Calculated properties

Within r2SCAN+D4, scheelite LiGdF4 is found to have a lattice parameter a of 5.192 Å and a c lattice constant of 10.946 Å.
B35 FeGe was studied in HSE06+D3, where its lattice parameter a equals 4.996 Å and its c lattice constant equals 4.143 Å. When FeGe (P6/mmm) is measured, a = 4.997 Å (hexagonal).
half-Heusler LiCdP in F-43m, no. 216 was studied in HSEsol, where its lattice parameter a equals 6.032 Å. Experiment gives LiCdP (F-43m) a = 6.089 Å (powder X-ray diffraction).
the niobium fluoride NbF5 in C2/m, no. 12 was studied in RPBE (remark: it relaxed far from the starting structure), where its lattice parameter a equals 10.954 Å, its cell parameter along the b axis equals 15.593 Å, its c lattice constant equals 6.332 Å and its β equals 85.61 °. In experiments on it, a = 9.486, b = 14.297, c = 4.989 Å (single crystal, 100 K, single-crystal XRD, on the paper's own axes).
Cs2AgSbCl6 double perovskite was studied in r2SCAN-L, where its lattice parameter a equals 10.704 Å. In the lab, it shows a = 10.713 Å (powder X-ray diffraction).
Within vdW-DF-cx, Rh2Si in Pnma is found to have a lattice parameter a of 5.374 Å, a cell parameter along the b axis of 3.934 Å and a c lattice constant of 7.413 Å. As measured, it has a = 5.41, b = 3.93, c = 7.38 Å (X-ray diffraction, on the paper's own axes).
Within rVV10, CsBiGeS4 in P2_1/c, no. 14 is found to have a lattice parameter a of 6.657 Å, a cell parameter along the b axis of 6.902 Å, a c lattice constant of 19.116 Å and a β of 112.47 °.
Within HSEsol, NaAl11O17 in P63/mmc is found to have a lattice parameter a of 5.563 Å and a c lattice constant of 22.454 Å. As measured, NaAl11O17 (P63/mmc) has a = 5.602, c = 22.626 Å (diaoyudaoite, single crystal).